Calculated properties

Ba$_{2}$BiInS$_{5}$ [Cmc2$_{1}$] by DFT-HSE06 → computed smallest valence-to-conduction band separation at the same k-point 2.81 eV, computed energy gap including spin-orbit interaction 2.08 eV, ρ 5.06 g/cm³, energy relative to the most stable decomposition products -13 meV per atom [measured: band gap = 1.55 eV (UV-vis-NIR optical absorption), density = 5.118 g/cm³ (single crystal, 293 K, X-ray density, single-crystal X-ray diffraction)]
RaMn$_{2}$P$_{2}$ [I4/mmm] by DFT-HSE06 → computed smallest valence-to-conduction band separation at the same k-point 1.32 eV
Au$_{2}$S [Pn$\bar{3}$m] by B3LYP → computed smallest valence-to-conduction band separation at the same k-point 3.21 eV, computed energy gap including spin-orbit interaction 2.89 eV, ρ 8.98 g/cm³ [measured: Au2S (cubic, Pn-3m): density = 11 g/cm³ (298 K)]
CaSnO3 [R-3] by DFT-HSE06 → computed smallest valence-to-conduction band separation at the same k-point 5.13 eV, computed energy gap including spin-orbit interaction 4.85 eV, ρ 5.14 g/cm³, energy relative to the most stable decomposition products -10 meV per atom [measured: band gap = 4.4 eV (powder, optical absorption); CaSnO3 (perovskite type, Pnma): density = 5.572 g/cm³ (X-ray cell volume)]
MnGa$_{4}$O$_{8}$ [C2/m] by DFT-HSE06 → computed smallest valence-to-conduction band separation at the same k-point 3.54 eV
NpH$_{3}$CPO$_{5}$ [P$\bar{1}$] by DFT-HSE06 → computed smallest valence-to-conduction band separation at the same k-point 3.68 eV
WSb$_{2}$O$_{6}$ [Fmm2] by DFT-HSE06 → computed smallest valence-to-conduction band separation at the same k-point 3.27 eV, computed energy gap including spin-orbit interaction 2.94 eV [measured: WSb2O6 (P-1): band gap = 2.38 eV (nanostructure, UV-vis absorption edge of a suspension), band gap = 2.42 eV (nanostructure, UV-vis absorption edge of a suspension)]
LuBi2O4Cl [P4/mmm] by DFT-HSE06 → computed smallest valence-to-conduction band separation at the same k-point 2.74 eV, computed energy gap including spin-orbit interaction 2.26 eV
LiTmSiO$_{4}$ [Pnma] by DFT-HSE06 (remark: 4f levels left out) → computed smallest valence-to-conduction band separation at the same k-point 6.71 eV, computed energy gap including spin-orbit interaction 6.64 eV
K$_{2}$Ca$_{2}$Si$_{2}$O$_{7}$ [P6$_{3}$/mcm] by DFT-HSE06 → computed smallest valence-to-conduction band separation at the same k-point 4.55 eV
Dion–Jacobson layered perovskite CsSr$_{2}$Nb$_{3}$O$_{10}$ by DFT-HSE06 → computed smallest valence-to-conduction band separation at the same k-point 3.35 eV
Ga$_{3}$AlP$_{4}$ [I$\bar{4}$2m] by DFT-HSE06 → computed smallest valence-to-conduction band separation at the same k-point 2.31 eV, computed energy gap including spin-orbit interaction 2.26 eV, ρ 3.66 g/cm³, energy relative to the most stable decomposition products 4 meV per atom